First-principles data

[mBEEF] CrNi4(100) (I4/m), 8.3 Å film (remark: doubtful): calculated Eg = 0.00 eV
[HISS] PtNi4(110) (I4/m), 8.0 Å film: calculated Eg = 0.00 eV
[DFT-HSE06] InBiTe(010) (Pnma), 6.7 Å film: calculated Eg = 0.80 eV
[optB86b-vdW] SnPtS2Se2 (Cm): calculated Eg = 0.47 eV
[DFT-r2SCAN] Sr3Cd2P4 (C2/m), (010) surface, 8.6 Å film: calculated Eg = 0.49 eV
[DFT-PBEsol] Ca2MgNi2O6 (Amm2): calculated Eg = 0.00 eV
[r²SCAN+rVV10+SOC] ZrTaN3(100) (Pnma), 11.4 Å film: calculated Eg = 0.59 eV
[HSE12s] FePd2SeS (Ima2): calculated Eg = 0.00 eV
[HSE12] germanium monophosphide (R3m), 2D slab, 2 layers: calculated Eg = 1.56 eV; vs experiment: bulk GeP (C2/m): band gap 0.9 eV
[DFT-HSE06] Mg4SnTe5 (Imm2): calculated Eg = 1.75 eV
[DFT-HSE06] NbMoCuAl3 (P63mc): calculated Eg = 0.00 eV
[r²SCAN+rVV10] iridium monosilicide(100) (P21/c), 4.2 Å film: calculated Eg = 0.00 eV